ordered Mg<sub>0.5</sub>Zn<sub>0.5</sub>S<sub>0.75</sub>Se<sub>0.25</sub> in P1, #1 (Cm ordering, 50% unlike pairs) was studied in DFT-PBE (remark: doubtful: it relaxed to a cell whose proportions differ from the given one's by over 8%), where its V/N equals 22 Å^3/atom.
Within DFT (LDA), WMo<sub>2</sub>VTe<sub>8</sub> (tungsten molybdenum vanadium telluride) in Pm, #6 is found to have an average DOS within approximately ±0.4 eV of the Fermi level of 0.369 states/eV per atom.
Sr2NbSnO6 in P4/mmm was studied in PW91 (remark: without LO-TO splitting), where its maximum zone-center phonon frequency (no LO-TO splitting) equals 659 cm⁻¹.
ordered Li<sub>3</sub>P<sub>0.5</sub>As<sub>0.5</sub> in P-6m2, #187 ((10-10) in-plane biaxial strain of +4.5%) was studied in DFT-PBE, where its m<sub>h</sub>* (harmonic average over directions) equals 0.443 m0, its E(ε) − E(0) equals 16.54 meV atom⁻¹ and its average in-plane stress (tensile positive) equals 3.478 GPa.
Within r2SCAN+D3(BJ), TaCl<sub>2</sub>I<sub>2</sub> in Immm, #71 (+6.75% shear deformation between [010] and [100]) is found to have a theoretical E<sub>g</sub>^dir of 1.365 eV.
Within rev-vdW-DF2, SbB3N4 in Pmm2 is found to have an average DOS within approximately ±0.2 eV of the Fermi level of 0.216 states/eV per atom.
NaGdO<sub>2</sub> (sodium gadolinium oxide) in I4<sub>1</sub>/amd, #141 was studied in HSEsol, where its largest atomic spin magnetic moment equals 6.853 Bohr magnetons.
As measured, HfSrO3 (Pnma) has a band gap of 6.1 eV (film, spectroscopic ellipsometry). cubic HfSrO<sub>3</sub> in Pm-3m, #221 was studied in DFT-HSE06, where its theoretical E<sub>g</sub>^dir equals 5.809 eV.